First-principles data

HfO2 (space group P42/nmc) by PET-OMAD-S (machine-learned potential) → VRH shear modulus G 72.87 GPa, isotropic Young's modulus in the Voigt–Reuss–Hill (VRH) scheme 192.8 GPa, C11 371.7 GPa, C12 216.3 GPa, C13 57.10 GPa, C33 292.6 GPa [experiment: HfO2 (P21/c): shear modulus = 109.2 GPa (powder, sonic resonance at room temperature); HfO2 (monoclinic, P21/c): Young's modulus = 240 GPa (298 K)]
Ba3SrTa2Se9 (space group P-3m1) by DD-r2SCANH → calculated Eg (direct) 1.060 eV
GaAl2N3 (space group I4/mmm), (001) plane strained biaxially by -2.4% by DFT-r2SCAN → minimum optical phonon frequency ω_min at the Γ point (imaginary modes negative) 224.0 cm^-1, lattice thermal conductivity at room temperature, averaged over x, y and z 34.66 W/m-K, phonon thermal conductivity perpendicular to the c-axis at room temperature 39.94 W/m-K, direction-averaged lattice contribution to the thermal conductivity at room temperature with every element isotopically pure 34.98 W/m-K
WReS3Te (space group P3m1) by r2SCAN+D3(BJ)-ATM → volume 19.5 Å³/atom
In2S2Te (space group Cc) by DFT-HSE06 → electron band mass 0.22 m0
Nb2Mo3Al (space group R-3m) by DFT-PBEsol → C33 356.8 GPa, C44 81.18 GPa, intraband plasma frequency ωp (E ∥ ab) 4.380 eV, ρ0λ averaged over transport directions 14.21 10⁻¹⁶ Ω m², resistivity–mean free path product in the basal plane 13.17 10⁻¹⁶ Ω m², c-axis resistivity–mean free path product 16.88 10⁻¹⁶ Ω m²
MoN (space group P63/mmc), +1% [0001] uniaxial strain, lateral dimensions fixed by DFT-HSE06 (remark: without LO-TO splitting) → highest-frequency Γ mode without LO–TO splitting 629 cm^-1
Hg2SnGeAs4 (space group I-42m) by MS1 → volume 26.9 Å³/atom
MnFe7 (space group Fm-3m) by WC → net magnetization 2.72 Bohr magnetons per atom
ScGaAlN3 (space group P63mc) by r2SCANh → calculated E_gap 4.15 eV
NaCaAsO4 (space group I-4) by WC (remark: doubtful) → hole conductivity effective mass (directional harmonic mean) 6.206 m0
RuNi3Si2 (space group P4mm) by MACE-MPA-0 (machine-learned potential) → C44 75.46 GPa, ν_VRH 0.375
LuScAu2O6 (space group P2/m), +4.5% biaxial strain in the (100) plane by DFT-HSE06 → volume 14.3 Å³/atom
MgY2O4 (space group Imma) by DFT-PBEsol → VRH shear modulus G 39.49 GPa, isotropic Young's modulus in the Voigt–Reuss–Hill (VRH) scheme 107.7 GPa, ν_VRH 0.364, polycrystalline longitudinal sound velocity 6.354 km s⁻¹, polycrystalline transverse sound velocity 2.940 km s⁻¹
Pb3MgSe2Te2 (space group R3m), at the lattice parameters of Pb3CdSe2Te2 by RS-DDH → calculated Eg (direct) 1.012 eV
LuSbO4 (space group I41/a) by DFT-r2SCAN → volume 12.1 Å³/atom
CdZn4S2Te3 (space group R3m) by rMS-RPBEl → volume 26.6 Å³/atom
LiO (space group P-62m) by DFT-PBEsol → minimum optical phonon frequency ω_min at the Γ point (imaginary modes negative) 101.6 cm^-1, lattice thermal conductivity at room temperature, averaged over x, y and z 6.585 W/m-K, phonon thermal conductivity perpendicular to the c-axis at room temperature 5.654 W/m-K, c-axis lattice thermal conductivity at room temperature 8.448 W/m-K, direction-averaged lattice contribution to the thermal conductivity at room temperature with every element isotopically pure 6.609 W/m-K
SrCuPb (space group I41md) by DFT-r2SCAN → volume 27.8 Å³/atom
ZnGaAlS3O (space group P1) by DFT-PBEsol → volume 18.4 Å³/atom
Ni2B (space group C2/m) by DFT-PBEsol → DOS within ~0.2 eV of EF 0.465 states/eV per atom, VRH shear modulus G 100.4 GPa, isotropic Young's modulus in the Voigt–Reuss–Hill (VRH) scheme 267.1 GPa, isotropically averaged Drude plasma energy 4.564 eV, ρ0λ averaged over transport directions 9.649 10⁻¹⁶ Ω m², ν_VRH 0.330
SnTiF6 (space group Fm-3m) by DFT-HSE06 → E_f -3.11 eV per atom
PdCo3Si4 (space group R3) by PET-OMAD-S (machine-learned potential) → C44 84.78 GPa, ν_VRH 0.316, polycrystalline longitudinal sound velocity 6.793 km s⁻¹, polycrystalline transverse sound velocity 3.525 km s⁻¹, Debye temperature ΘD from the average sound velocity 522.9 K
AlB2-type ScB2, (0001) plane strained biaxially by -1.6% by DFT-r2SCAN → DOS within ~0.2 eV of EF 0.285 states/eV per atom, Fermi-surface average of vF 6.357 10⁵ m/s, elastic strain energy 9.849 meV atom⁻¹, mean in-plane stress σ∥ (positive = tensile) -9.148 GPa